Calculated properties

formula  space group  system  method  remark  result  observed
SrBe3O4  P-62c  neutral O vacancy (3-fold site), 48-atom cell  LDA  -  computed largest gap near E_F 2.047 eV; computed electronic gap between occupied and empty levels 1.857 eV  -
lithium hexafluoromanganate(IV) (Li₂MnF₆)  P4₂/mnm  neutral lithium vacancy defect (VLi), 36-atom supercell  PBEsol  -  computed largest gap near E_F 1.889 eV; computed electronic gap between occupied and empty levels 0.000 eV  -
Mg₂TiGeO₆  R3  hafnium substituting for titanium (HfTi), on 1 of 4 sublattice sites  HSE06  -  computed largest gap near E_F 5.116 eV; computed electronic gap between occupied and empty levels 5.116 eV  -
Cd₂GeSiO₆  R3  neutral cadmium-on-germanium antisite defect (CdGe), 40-atom supercell  HSE06@PBE  -  computed largest gap near E_F 2.118 eV; computed electronic gap between occupied and empty levels 1.356 eV; total spin moment per cell 2 μB; largest on-site spin moment 0.204 μB  -
CaPbMo2O8  I-4  Nb substituting for Mo (site 1 of 2), 1 in 4  r2SCAN+rVV10  -  computed largest gap near E_F 2.168 eV; computed electronic gap between occupied and empty levels 0.000 eV  -
SnSiC2  P3m1  neutral C-on-Si antisite (site 3 of 3), 36-atom cell  BLYP  -  computed largest gap near E_F 0.842 eV; computed electronic gap between occupied and empty levels 0.842 eV  -
Ge₄SSe₂Te  Pm  -  PBE0@PBE  -  computed largest gap near E_F 1.451 eV; computed electronic gap between occupied and empty levels 1.451 eV  -
8H-zinc(II) sulfide  -  phosphorus substituting for sulfur (PS) (site 4 of 4), with 12.5% phosphorus  r2SCAN  -  computed largest gap near E_F 1.516 eV; computed electronic gap between occupied and empty levels 0.000 eV  undoped ZnS (8H, P63mc): band gap 3.83 eV
Mo₄S₃Se₃Te₂  Pm  -  optB86b-vdW  -  computed largest gap near E_F 0.499 eV; computed electronic gap between occupied and empty levels 0.499 eV  -
Ta₃SbO₁₀  Pm  tungsten substituting for tantalum (WTa) (site 3 of 3), on 1 of 6 sublattice sites  r2SCAN0  -  computed largest gap near E_F 2.368 eV; computed electronic gap between occupied and empty levels 0.000 eV  -
ordered Zr₀.₇₅Ti₀.₂₅O₂  I4̄2m  neutral interstitial oxygen (Oᵢ), 24-atom supercell  HSEsol  -  computed largest gap near E_F 4.689 eV; computed electronic gap between occupied and empty levels 4.689 eV  -
cubic K2SiF6  -  Rb substituting for K, 1 in 8  LDA  -  computed largest gap near E_F 7.845 eV; computed electronic gap between occupied and empty levels 7.845 eV  undoped K2SiF6 (Fm-3m): optical gap 9.6 eV (powder, 7.3 K, exciton peak in synchrotron VUV luminescence excitation spectrum)
potassium tetrafluoronickelate (K₂NiF₄)  I4/mmm  copper substituting for nickel (CuNi), on 1 of 4 sublattice sites  r2SCAN  doubtful  computed largest gap near E_F 1.966 eV  -
ThHf2O6  P-31m  -  r2SCAN+D3(BJ)-ATM  -  computed largest gap near E_F 5.129 eV; computed electronic gap between occupied and empty levels 5.129 eV  -
ordered Sn₀.₂₅Si₀.₇₅O₂  Immm  gallium substituting for silicon (GaSi) (6-fold site), with 8.33% gallium  PBEsol  -  computed largest gap near E_F 3.114 eV; computed electronic gap between occupied and empty levels 0.000 eV  -
YBiTe₃  R3m  iodine substituting for tellurium (ITe) (next to 3 Bi and 3 Y), 8.33% I-doped, under +0.8% (0001) epitaxial strain  PBE  -  computed largest gap near E_F 0.731 eV; computed electronic gap between occupied and empty levels 0.000 eV  -